Ge3Si in P3m1, (11-20) surface, 8.0 Å film, hydrogen-capped | optB88-vdW | electron affinity (EA) 3.53 eV
ordered Sc0.5Al0.5N in #123, (110) surface, 6.5 Å film | r²SCAN | electron affinity (EA) 2.10 eV
ordered YGa0.5In0.5N2 in #166, (11-20) surface, 6.7 Å film | r²SCAN | electron affinity (EA) 2.66 eV
ordered InP0.5Sb0.5 in #160, (11-20) surface, 6.6 Å film | r²SCAN | electron affinity (EA) 4.54 eV
magnesium oxide (MgO), (001) surface, 17.0 Å film | LDA | electron affinity (EA) 1.67 eV [expt.: MgO (Fm-3m): electron affinity = 1 eV]
Sr2ZrTiO6 in I4/m, (100) surface, 8.4 Å film | B3LYP | electron affinity (EA) 2.32 eV
Ga2In4TeSe5 in #8, ultrathin sheet, 1 layer | HSE06@PBE | electron affinity (EA) 4.10 eV
Al6As5P in P31m, (10-10) surface, 6.0 Å film | r2SCAN+D3(BJ)-ATM | electron affinity (EA) 4.37 eV
As2Se3 in #12, ultrathin sheet, 2 layers | PBE+D3(BJ) | electron affinity (EA) 4.41 eV
GaTeCl in #58, ultrathin sheet, 2 layers | PBE+D3(BJ) | electron affinity (EA) 4.26 eV
magnesium zinc oxide (MgZn2O3) in #44, (010) surface, 9.7 Å film | PBE | electron affinity (EA) 4.48 eV
ordered Ga0.8Al0.2Sb in #160, (11-20) surface, 8.8 Å film | r2SCAN+D3(BJ) | electron affinity (EA) 3.99 eV
gamma-AlH3, (010) surface, 3.7 Å film | PBE | electron affinity (EA) 2.95 eV
BAlP2 in #160, (11-20) surface, 7.0 Å film | revTPSS | electron affinity (EA) 4.55 eV
BN, carbon-on-nitrogen substitution in a sheet, 1 in 16 | vdW-DF-C09 | electron affinity (EA) 5.16 eV
zincblende HgS, (110) surface, 16.6 Å film | LDA | electron affinity (EA) 5.56 eV
InSe in R3m, sheet, 1 layer | PBEsol+D3(BJ) | electron affinity (EA) 4.25 eV [expt.: InSe (layered, R3m): electron affinity = 4.45 eV (few layers)]
hexagonal CdTe, (11-20) surface, 11.7 Å film | PBE | electron affinity (EA) 3.94 eV [expt.: CdTe (F-43m): electron affinity = 4.28 eV]
15R-ZnS in #160, (11-20) surface, 7.7 Å film | PBE | electron affinity (EA) 3.62 eV [expt.: ZnS (phase not stated): electron affinity = 3.9 eV (300 K)]
ordered Mg0.5Zn0.5O in #156, (11-20) surface, 4.9 Å film | PBEsol+D3(BJ) | electron affinity (EA) 3.17 eV
Mg5Se2Te3 in C2/m, (100) surface, 18.3 Å film | PBE | electron affinity (EA) 3.98 eV
Mg2Cl3Br in P-6m2, (11-20) surface, 10.8 Å film | LDA | electron affinity (EA) 4.15 eV
trigonal Te in #152, (0001) surface, 6.0 Å film | PBE+D3(BJ) | electron affinity (EA) 4.89 eV [expt.: Te (hexagonal, P3121): electron affinity = 4.44 eV]
tungsten sulfide (WS2) in #194, ultrathin sheet, 4 layers | HSE06@PBE | electron affinity (EA) 3.75 eV [expt.: WS2 (R3m): electron affinity = 3.62 eV (film, 1 layer, inverse photoemission with UPS)]
β-Ga2O3 in #12, (100) surface, 6.0 Å film | HSE06@PBE | electron affinity (EA) 4.42 eV [expt.: electron affinity = 4 eV (single crystal, (100) face, photoemission spectroscopy)]
GeSb2Te4 in #160, ultrathin sheet, 1 layer | rev-vdW-DF2 (remark: doubtful) | electron affinity (EA) 4.93 eV
scandium gallium nitride (Sc2GaN3) in #139, (001) surface, 6.6 Å film | PBE | electron affinity (EA) 2.40 eV
NbSeSI2, sheet | PBE | electron affinity (EA) 3.90 eV
WMoO6 in Pmn21, sheet, 1 layer | PBE (remark: doubtful) | electron affinity (EA) 7.65 eV
ordered Cs0.5Rb0.5CuO2 in #38, (010) surface, 7.6 Å film | PBEsol | electron affinity (EA) 3.42 eV
tungsten selenide (WSe2), ultrathin sheet | r²SCAN | electron affinity (EA) 3.48 eV
ordered In0.5Al0.5N in #156, (11-20) surface, 5.0 Å film | PBEsol | electron affinity (EA) 4.46 eV